First-principles data

At the r²SCAN level, Ba₂O₆SnZr (Fm3̄m, No. 225) shows a static ε_r of 24.2.
According to PET-OMat-S (machine-learned potential), VC (Fm-3m) (on the lattice of TaC) has a K_0 of 116 GPa.
At the PBE level, LuNiSi (Pnma) shows a volume of 16.1 Å^3/atom.
According to PBEsol, ordered Ge₂.₅Si₀.₅N₄ (I4̄, No. 82) (+1.2% biaxial strain in the (001) plane) has a volume of 11.1 Å^3/atom.
According to LDA, rock-salt TiN (Fm-3m) (+1% biaxial strain in the (110) plane) has an average DOS within approximately ±0.2 eV of the Fermi level of 0.414 states/eV per atom and a Fermi-surface average of v_F of 7.119 10⁵ m/s.
According to PBE, purple plague (Al₂Au) (+0.75% uniaxial strain along [001]) has a volume of 18.6 Å^3/atom. When unstrained Al2Au (Fm-3m) is measured, the volume is 18.00 Å³/atom (diffraction).
According to PBEsol, MgAg6Cl8 (Fm-3m) has a formation enthalpy of -0.72 eV/atom.
According to PBEsol, ordered Ta₀.₂₅Nb₀.₇₅P (C2, No. 5) (+2% uniaxial strain along [100]) has a strain energy of 7.183 meV per atom and an applied uniaxial stress (σ > 0 for tension) of 7.580 GPa.
At the PBE+D3(BJ) level, AuBrPSb (P3m1, No. 156) shows an average DOS within approximately ±0.2 eV of the Fermi level of 0.382 states/eV per atom.
According to PBEsol, ordered Hf₀.₂₅Zr₀.₅Ti₀.₂₅O₂ (Pm, No. 6) (+2.4% biaxial strain in the (001) plane) has a first-shell Zr bond distance (max.) of 2.355 Å and a strain perpendicular to the (001) plane of -1.937 %.
According to PBE, α-NiS (P6₃/mmc, No. 194) (+2.4% biaxial strain in the (11-20) plane, other dimensions held) has an average DOS within approximately ±0.2 eV of the Fermi level of 0.659 states/eV per atom.
At the PBEsol level, ordered Mg₀.₂₅Zn₀.₇₅O (P3m1, No. 156) (-2.4% biaxial strain in the (0001) plane) (remark: doubtful: the differences between the cells may be largely numerical noise or rounding) shows a CBM effective mass of 0.21 m0.
At the PET-OMAD-S (machine-learned potential) level, ordered Hf₀.₅Ti₀.₅O₂ (I4̄m2, No. 119) (remark: without LO-TO splitting) shows a top zone-centre optical mode of 672 1/cm.
At the AM05 level, La₂NiO₆Sn (P4/mmm, No. 123) shows an average DOS within approximately ±0.2 eV of the Fermi level of 0.176 states/eV per atom and a spin polarization near E_F of 10.22 %.
At the PBE level, SiTa₂Zn (Pmmm, No. 47) (remark: without LO-TO splitting) shows a top zone-centre optical mode of 320 1/cm.
At the SevenNet-l3i5 (machine-learned potential) level, HgO₃Zn₂ (Cm, No. 8) shows a Hill-averaged shear modulus G_H of 19.70 GPa, a modulus of elasticity (Hill average) of 55.74 GPa, a polycrystalline Poisson's ratio ν (Hill average) of 0.415, a longitudinal sound velocity v_l (polycrystalline) of 4.271 km/s, a transverse wave speed c_T in a polycrystalline solid of 1.631 km/s and a Debye temperature Θ_D from the average sound velocity of 227.6 K.